Computed values

Within DFT (r2SCAN), Ca2NiPd4Ge3 (No. 115) is found to have a modulus of hydrostatic compression of 99.6 GPa.

Within DFT (r2SCAN), Sr6RuIr2O12 (No. 12) is found to have a modulus of hydrostatic compression of 147 GPa.

YTa7O19 (P-6c2) was studied in DFT (r2SCAN), where its modulus of hydrostatic compression equals 201 GPa.

η-Mo3Co3N was studied in DFT (r2SCAN), where its modulus of hydrostatic compression equals 258 GPa. Experiment gives Mo3Co3N (Fd-3m) a bulk modulus of 350 GPa (powder, X-ray diffraction in a diamond anvil cell).

CsLa3F10 (Fm-3m) was studied in DFT (r2SCAN), where its modulus of hydrostatic compression equals 75.6 GPa.

Within r²SCAN+rVV10, AgSn2TeS3 (No. 166) is found to have a modulus of hydrostatic compression of 43.4 GPa.

Ca10V6O25 (No. 147) was studied in DFT (r2SCAN), where its modulus of hydrostatic compression equals 40.8 GPa.

Within r²SCAN+rVV10, Ba4WN4Cl2 (No. 11) is found to have a modulus of hydrostatic compression of 27.5 GPa.